Computed values

At the PBE level, a (010)-oriented orthorhombic Ta2Nb3N5 surface [No. 38] (7.4 Å film) shows a density of states N(E) averaged over approximately EF ± 0.2 eV of 0.556 states/eV per atom. At the PBE+D3(BJ) level, a sheet of ZrNBr [Pmmn] (1 layer) shows an orientationally averaged effective hole mass (harmonic average) of 0.496 m_0. According to PBEsol, a (001)-oriented cubic Nb surface [No. 229] (9.8 Å film) has a surface formation energy of 2.60 J/m². Experimentally, Nb (Im-3m) has a mean surface energy of 2.1 J/m² (high temperature, printed temperature unit doubtful). According to PBE, a (110)-oriented cubic CoNiSi surface [No. 216] (5.7 Å film) has a work function φ of 4.68 eV. According to PBE+D3(BJ), a (11-20)-oriented trigonal CaAl2PbSi surface [No. 156] (6.5 Å film) has an ionization energy of 3.93 eV. According to B3LYP, a neutral Sb vacancy in Li6SbBi [R-3m] (under -0.5% of biaxial strain in the (0001) plane ({111} on the underlying cubic axes), 32-atom cell) (remark: doubtful) has a calculated largest eigenvalue gap in the neighborhood of the Fermi level of 0.374 eV. At the GLLB-SC level, an isolated sheet of tetragonal BiOI [No. 129] (1 layer) shows an orientationally averaged effective hole mass (harmonic average) of 0.496 m_0. At the GFN1-xTB (tight binding) level, a Sb substitutional on Se (Sb_Se) (site 1 of 2) in hexagonal TiNbW2S4Se4 [No. 187] (6.25% Sb) shows a density of states N(E) averaged over approximately EF ± 0.4 eV of 0.640 states/eV per atom. At the WC level, cubic CsBa [No. 221] (remark: doubtful: it includes the strain energy of another functional's geometry) shows a mixing energy relative to Ba and Cs in the Im-3m structure of 248.6 meV/atom. At the PBEsol level, Cl at a substitutional site (Cl_Se) in gray selenium (Se) (1 in 27) (remark: doubtful: the k-mesh, or the interpolation on it, may be too coarse) shows an a-axis lattice constant of 4.004 Å, a unit-cell edge length c of 5.250 Å, a doped-site bond distance d_avg, averaged over the 2 nearest neighbours of 2.762 Å and a change in average atomic volume of -1.879 %. According to HSE06@PBE, monoclinic InGa2P2As [No. 8] has a calculated smallest direct gap of 1.593 eV. According to r2SCAN, monoclinic YScSiO5 [No. 5] has an a-axis lattice constant of 14.02 Å, a lattice parameter b of 6.570 Å, a unit-cell edge length c of 10.25 Å and a ∠(a, c) of the conventional cell of 121.6 deg. According to MACE-MPA-0 (machine-learned potential), hexagonal Mg3Cd [No. 194] has an atomic volume of 21.9 A^3/atom. According to r2SCAN, LiVO2 [R-3m] has a density of states N(E) averaged over approximately EF ± 0.2 eV of 0.512 states/eV per atom and a Fermi-surface average of vF of 2.961 10⁵ m/s. At the PBEsol+D3(BJ) level, a (11-20)-oriented rhombohedral Cd2Zn3S5 surface [No. 160] (3.9 Å film) shows an ionization energy of 6.29 eV. At the SevenNet-0 (machine-learned potential) level, tetragonal Cu4SiGeO8 [No. 119] shows an atomic volume of 11.3 A^3/atom. According to PBEsol, a (001) thin film of HfPdSi (about 11 Å thick, with Ni for the outermost Si) has a density of states N(E) averaged over approximately EF ± 0.2 eV of 0.688 states/eV per atom. At the PBEsol level, orthorhombic GeSi2O6 [No. 21] (remark: doubtful) shows an orientationally averaged effective hole mass (harmonic average) of 3.008 m_0. At the LDA level, a (010)-oriented orthorhombic HfTiNbN3 surface [No. 44] (8.7 Å film) shows a work function φ of 3.07 eV. According to LDA, rhombohedral Ca2N [No. 166] has an atomic volume of 22.6 A^3/atom. In experiments on Ca2N (R-3m), the volume is 24.02 Å³/atom (298 K, diffraction). At the r2SCAN level, an isolated sheet of rhombohedral GeBiSbTe4 [No. 160] (2 layers) (remark: doubtful: so small a gap may close between the k-points) shows a calculated band gap of 0.08 eV. Measurements on bulk GeBiSbTe4 (trigonal, R-3m) find a band gap of 0.2 eV. At the rev-vdW-DF2 level, orthorhombic BaAg2TiS4 [No. 23] shows an electron band mass of 0.50 m_0. According to B3LYP, monoclinic La2ScInO6 [No. 14] has a calculated band gap of 6.37 eV. According to PBEsol, the (010) surface of LaYSc2O6 [Cm] (6.9 Å film) has a CBM depth below vacuum of 1.74 eV.